Computed values

Task: estimate the optB88-vdW result for Nb replacing Ta (Nb_Ta) in cubic intermetallic TaTcIrAl in No. 216 (25% Nb).
Answer: density of states N(E) averaged over approximately E_F ± 0.4 eV 0.104 states/eV per atom

Task: estimate the LDA result for TiMo2Si5Ge in C2.
Answer: density of states N(E) averaged over approximately E_F ± 0.4 eV 0.372 states/eV per atom

Q: What does PBEsol give for tetragonal intermetallic Mg4La3Sc in No. 123?
A: The density of states N(E) averaged over approximately E_F ± 0.4 eV is 1.050 states/eV per atom.

Task: estimate the r2SCAN result for a neutral Si-site vacancy (V_Si) (site 2 of 3) in orthorhombic SrLaSi3 (strontium lanthanum silicide) in No. 63 (30-atom cell).
Answer: density of states N(E) averaged over approximately E_F ± 0.4 eV 0.443 states/eV per atom

Q: What does r2SCAN give for Co4N in Pm-3m?
A: The density of states N(E) averaged over approximately E_F ± 0.4 eV is 0.869 states/eV per atom, the DOS spin polarization near E_F is -78.70 % and the max. atomic spin moment m_s is 2.108 Bohr magnetons.
When Co4N (Pm-3m) is measured, the ordered moment is 1.48 μB (film, for Co, 300 K, XMCD).

Q: What does r2SCAN+D3(BJ)+SOC give for La2Pd2PAsO2 in P4mm?
A: The density of states N(E) averaged over approximately E_F ± 0.4 eV is 0.378 states/eV per atom.

Q: What does r2SCAN give for monoclinic Y6CuSe3S2 in No. 12?
A: The density of states N(E) averaged over approximately E_F ± 0.4 eV is 0.371 states/eV per atom.

Task: estimate the TASK result for trigonal PdSeS in No. 156.
Answer: density of states N(E) averaged over approximately E_F ± 0.4 eV 0.303 states/eV per atom

Task: estimate the BLYP result for Cd replacing Zn (Cd_Zn) in tetragonal intermetallic TiPd2Zn in No. 139 (20% Cd) (remark: doubtful: the average over energy may be far from the value at the Fermi level itself, and can even change the other way).
Answer: density of states N(E) averaged over approximately E_F ± 0.4 eV 0.816 states/eV per atom

Q: What does r2SCAN give for tetragonal MgLaRhGe2 (magnesium lanthanum rhodium germanide) in No. 119?
A: The density of states N(E) averaged over approximately E_F ± 0.4 eV is 0.488 states/eV per atom.

Task: estimate the r2SCAN+SOC result for As substituting for Te (site 2 of 3) in In4HgTe3 in P2/c (1 in 12).
Answer: density of states N(E) averaged over approximately E_F ± 0.4 eV 0.353 states/eV per atom

Q: What does r2SCAN give for a neutral Ni-site vacancy (V_Ni) (next to 2 Au, 3 Bi, 3 In and 6 Ni) in trigonal intermetallic Ni3AuInBi in No. 156 (36-atom cell)?
A: The density of states N(E) averaged over approximately E_F ± 0.4 eV is 0.555 states/eV per atom.

Task: estimate the r2SCAN+SOC result for YAuBi2 in C2/m.
Answer: density of states N(E) averaged over approximately E_F ± 0.4 eV 0.353 states/eV per atom

Task: estimate the PBEsol result for trigonal intermetallic Zr2TiPt9 in No. 164.
Answer: density of states N(E) averaged over approximately E_F ± 0.4 eV 0.463 states/eV per atom and TiPt3–ZrPt3 mixing energy (Pm-3m endmembers as reference) 8.402 meV/atom

Q: What does HSE06 give for a neutral Al-site vacancy (V_Al) (6-fold site) in rhombohedral intermetallic La3Ag2Al7 in No. 166 (48-atom cell)?
A: The density of states N(E) averaged over approximately E_F ± 0.4 eV is 0.374 states/eV per atom.

Task: estimate the PBEsol result for Pb replacing Ge (Pb_Ge) in tetragonal CaPtGeSi2 in No. 107 (1 in 9).
Answer: density of states N(E) averaged over approximately E_F ± 0.4 eV 0.293 states/eV per atom